We ran PBEsol on HSE06 bands+SOC on rock-salt barium selenide (space group No. 225) (external pressure of 2 GPa) and found that its electron mobility averaged over all directions at room temperature is 46.84 cm2/V·s.
When scheelite-type strontium molybdate is calculated with DFT (PBEsol), the elastic constant C33 is 104.3 GPa, the elastic constant C44 is 33.73 GPa, the Poisson's ratio (Hill) is 0.298, the longitudinal wave velocity of the polycrystalline aggregate is 4.957 km s⁻¹, the polycrystalline shear wave velocity is 2.660 km s⁻¹ and the Debye temperature from elastic constants is 363.4 K. Experimentally, it has a C33 of 104.2 GPa (tetragonal), a C44 of 34.9 GPa (ultrasound velocities), a Poisson's ratio of 0.301 (Hill average from single-crystal elastic constants, ultrasonic pulse), a longitudinal speed of sound of 5.106 km/s (298 K, Hill average from single-crystal elastic constants, ultrasonic pulse), a transverse speed of sound of 2.83 km/s (298 K, Hill average from single-crystal elastic constants, ultrasonic pulse) and a Debye temperature of 252 K (scheelite, from elastic constants).
When A15 Ti3Pt is calculated with PET-OMAD-S (machine-learned potential), the incompressibility is 151 GPa.
We ran PET-OMat-S (machine-learned potential) on RhCuAg2 (space group No. 123) and found that its lowest optical phonon frequency at Γ (imaginary shown as negative) is 89.69 cm⁻¹.
We ran DFT (PBEsol) on half-Heusler titanium cobalt antimonide and found that its volume per atom is 16.4 Å³/atom.
We ran DFT (PBE) on rock-salt titanium nitride (space group No. 225) and found that its formation energy is -1.74 eV per atom. When it is measured, the formation enthalpy is -80.5 kcal/mol (face-centred cubic).
When In2AlN3 (space group P-3m1) (+2.4% uniaxial strain along [0001]) is calculated with PET-MAD-S 1.6 (machine-learned potential), the volume per atom is 11.3 Å³/atom.
We ran DFT (PBEsol) on Ga2AlN3 (space group No. 119) and found that its Voigt–Reuss–Hill shear modulus is 110.1 GPa, its E_VRH is 277.5 GPa, its elastic constant C11 is 376.9 GPa, its elastic constant C12 is 53.59 GPa and its elastic constant C13 is 151.3 GPa.